DFT results

PBEsol gives GdMgPd2 in Fm-3m (compare: mixture) a V_PBEsol of 18.79 Å^3/atom, a PBEsol formation energy of -0.730 eV per atom and a highest PBEsol on-site magnetic moment of 6.96 μB. PBEsol gives Pa2Ru2Sn in P4/mbm (compare: mixture) a V_PBEsol of 20.08 Å^3/atom and a PBEsol formation energy of -0.554 eV per atom. Measurements on KNi2Se2 (I4/mmm) find a volume of 20.49 Å³/atom (diffraction). PBEsol predicts that KNi2Se2 in I4/mmm (compare: mixture) has a V_PBEsol of 19.18 Å^3/atom, a PBEsol formation energy of -0.535 eV per atom and a highest PBEsol on-site magnetic moment of 0.00 μB. PBEsol gives WFe4Al3 in Im-3m (compare: mixture) a V_PBEsol of 11.73 Å^3/atom, a PBEsol formation energy of -0.328 eV per atom and a highest PBEsol on-site magnetic moment of 0.00 μB. As measured, Fe2TiGa (Fm-3m) has a volume of 12.54 Å³/atom (diffraction). PBEsol gives Heusler Fe2TiGa (compare: mixture) a V_PBEsol of 11.89 Å^3/atom, a PBEsol formation energy of -0.413 eV per atom and a highest PBEsol on-site magnetic moment of 0.57 μB. PBEsol gives ZnTi(BO3)2 in R-3 (compare: mixture) a V_PBEsol of 9.06 Å^3/atom and a PBEsol formation energy of -2.439 eV per atom. PBEsol gives LiAl(CO3)2 in R-3 (compare: mixture) a V_PBEsol of 8.70 Å^3/atom and a PBEsol formation energy of -2.021 eV per atom. PBEsol predicts that Mg2NbN3 in C2/m (compare: structure) has a V_PBEsol of 10.32 Å^3/atom and a PBEsol formation energy of -1.119 eV per atom. Experiment gives TaB2 (P6/mmm) a volume of 8.93 Å³/atom (diffraction) and a formation enthalpy of -50 kcal/mol, or -0.723 eV/atom (298 K). PBEsol gives AlB2-type TaB2 in P6/mmm (compare: elements) a V_PBEsol of 9.03 Å^3/atom and a PBEsol formation energy of -0.716 eV per atom. PBEsol gives Li3DyS3 in P-31m (compare: mixture) (remark: 4f levels left out) a V_PBEsol of 18.58 Å^3/atom and a PBEsol formation energy of -1.622 eV per atom. PBEsol gives CaIr4Zn2Ge2 in I4/mmm (compare: mixture) a V_PBEsol of 15.72 Å^3/atom and a PBEsol formation energy of -0.410 eV per atom. PBEsol gives ordered Cs0.5Rb0.5Au in C2/c (compare: mixture) a V_PBEsol of 36.36 Å^3/atom and a PBEsol formation energy of -0.171 eV per atom.